compound & space group & functional & E$_{g}$ (QSGW with vertex corrections) [eV] & vertex-corrected QSGW direct band gap [eV] & experimental value \\
\hline
ZnAlON & Pmc21 & QSGW with the vertex & 4.58 & 5.02 & - \\
Mg2HgSe3 & Cc & QSGW with the vertex & 2.89 & 2.89 & - \\
Sc$_{2}$ZnO$_{4}$ & Fd-3m & QSGW with the vertex & 6.66 & 6.66 & - \\
Cd$_{2}$Ge$_{2}$As$_{3}$P & C2 & QSGW with the vertex & 0.80 & 0.80 & - \\
chalcopyrite zinc tin phosphide & I-42d & QSGW with the vertex & 1.79 & 1.79 & band gap 1.62 eV, band gap 1.6 eV (chalcopyrite) \\